Formula & Symmetry & Case & Method & Average volume per atom [Å^3/atom] & measured \\
\hline
tetragonal AgIr & P4/nmm, no. 129 & 2 + 2 superlattice & PBE & 16 & - \\
Ag2Cu2NiPdSn2 & Pm & 2 + 2 superlattice & PBEsol & 15 & - \\
trigonal TiSeTe & P3m1, no. 156 & - & PET-MAD-S 1.6 (machine-learned potential) & 26 & - \\
monoclinic Mg$_6$SSe$_5$ & Cm, no. 8 & - & PBEsol & 25 & - \\
orthorhombic MoNiCuAl & Pmmm, no. 47 & - & PBE & 13 & - \\
cubic V & Im-3m, no. 229 & - & r²SCAN & 13 & volume 13.94 Å³/atom (diffraction) \\
Li2Mg2BiAs & P21/m & 4 + 4 superlattice & PBEsol & 20 & - \\
V3Mn3SnPb & P-6m2 & 1 + 1 superlattice & PBEsol & 14 & - \\
cubic CaIn$_2$ & Fd-3m, no. 227 & - & PBEsol & 26 & - \\
hcp Pt & - & - & PBE & 16 & Pt (Fm-3m): volume 15.08 Å³/atom (diffraction) \\
Hg2SSe & P3m1 & - & Stillinger-Weber (force field) & 27 & - \\
rhombohedral InAlSbAs & R3m, no. 160 & - & PBEsol & 29 & - \\